At the r²SCAN level, BiCuO2 (R-3m) shows an atomic volume of 17 Å3/atom.

At the r2SCAN+rVV10 level, Ba2Cd2As3 (C2/m, No. 12) shows an atomic volume of 29 Å3/atom. Measurements on it find a volume of 28.50 Å³/atom (170 K, diffraction).